DFT (r2SCAN) gives Ti$_{2}$Co (Fd$\bar{3}$m) (remark: has imaginary modes; without LO-TO splitting) a maximum zone-center phonon frequency (no LO-TO splitting) of 302 cm-1.
DFT (r2SCAN) predicts that Lu3IrO7 (P21/m) (remark: has imaginary modes; without LO-TO splitting) has a maximum zone-center phonon frequency (no LO-TO splitting) of 812 cm-1.
DFT (r2SCAN) predicts that rhombohedral Ca$_{3}$SiO$_{5}$ (remark: has imaginary modes; without LO-TO splitting) has a maximum zone-center phonon frequency (no LO-TO splitting) of 1025 cm-1.
DFT (r2SCAN) predicts that AgZnF$_{3}$ (R$\bar{3}$c) (remark: has imaginary modes; without LO-TO splitting) has a maximum zone-center phonon frequency (no LO-TO splitting) of 514 cm-1.
DFT (r2SCAN) predicts that RbBe2F5 (C2) (remark: without LO-TO splitting) has a maximum zone-center phonon frequency (no LO-TO splitting) of 969 cm-1.
r²SCAN+rVV10 gives MoSe2 (P-6m2) (remark: without LO-TO splitting) a maximum zone-center phonon frequency (no LO-TO splitting) of 355 cm-1. In the lab, MoSe2 (bilayer, P63/mmc) shows a highest zone-centre phonon of 354 cm⁻¹ (few layers, 2 layers, 4 K, near-resonant Raman).
DFT (r2SCAN) gives ordered Mg$_{0.2}$Zn$_{0.8}$O (P3m1) (remark: without LO-TO splitting) a maximum zone-center phonon frequency (no LO-TO splitting) of 646 cm-1.
DFT (r2SCAN) gives GeF$_{3}$ (Fm$\bar{3}$m) (remark: has imaginary modes; without LO-TO splitting) a maximum zone-center phonon frequency (no LO-TO splitting) of 629 cm-1.